{"formula": "TiRu2Ni", "sg": "No. 123", "xc": "DFT (LDA)", "cell volume per atom [Å³/atom]": 12.6}
{"formula": "LiMgPtSb", "sg": "No. 216", "xc": "LAK", "cell volume per atom [Å³/atom]": 17.3}
{"formula": "C17H10FN3O2", "sg": "No. 2", "case": "pressure: 3 GPa", "xc": "rVV10", "cell volume per atom [Å³/atom]": 8.5, "lab value": "C17H10FN3O2 (P-1) at ambient pressure: volume = 10.26 Å³/atom (293 K, diffraction)"}
{"formula": "RuPtAl2", "sg": "No. 63", "xc": "DFT-r2SCAN", "cell volume per atom [Å³/atom]": 13.6}
{"formula": "TaNbW6", "sg": "P4/mmm", "xc": "DFT-r2SCAN", "cell volume per atom [Å³/atom]": 16.4}
{"formula": "NbSn2S6", "sg": "No. 148", "xc": "r²SCAN+rVV10", "cell volume per atom [Å³/atom]": 22.6}
{"formula": "MnAu4Mg3", "sg": "No. 139", "xc": "DFT-r2SCAN", "cell volume per atom [Å³/atom]": 17.2}
{"formula": "YPtAlGe", "sg": "No. 63", "case": "-1.5% (001) biaxial strain", "xc": "DFT-r2SCAN", "cell volume per atom [Å³/atom]": 19.2}
{"formula": "Ta4AlPb", "sg": "I422", "xc": "DFT-PBEsol", "cell volume per atom [Å³/atom]": 18.4}
{"formula": "VTe2", "sg": "R3m", "case": "at 0.5 GPa", "xc": "r²SCAN+D3(BJ)", "cell volume per atom [Å³/atom]": 25.3, "lab value": "VTe2 (C2/m) at ambient pressure: volume = 24.47 Å³/atom (diffraction)"}
{"formula": "In2GaP3", "sg": "No. 71", "xc": "PET-MAD-S 1.6 (machine-learned potential)", "cell volume per atom [Å³/atom]": 19.4}
{"formula": "Fe4Pt4Ni", "sg": "No. 139", "case": "pressure: 4 GPa", "xc": "EAM (force field)", "cell volume per atom [Å³/atom]": 12.2}
{"formula": "delafossite CuScO2", "sg": "R-3m", "xc": "SevenNet-l3i5+D3(BJ) (machine-learned potential)", "cell volume per atom [Å³/atom]": 12.7, "lab value": "volume = 12.75 Å³/atom (diffraction)"}
{"formula": "ordered Ba0.5Ca0.5Zn", "sg": "No. 160", "xc": "DFT-PBEsol", "cell volume per atom [Å³/atom]": 31.9}
{"formula": "FeVO4", "sg": "No. 12", "xc": "DFT-r2SCAN", "remark": "not the ground state", "cell volume per atom [Å³/atom]": 11.6, "lab value": "FeVO4 (Cmcm): volume = 11.86 Å³/atom (diffraction)"}
{"formula": "RePt3S8", "sg": "C2/m", "xc": "rVV10", "cell volume per atom [Å³/atom]": 19.2}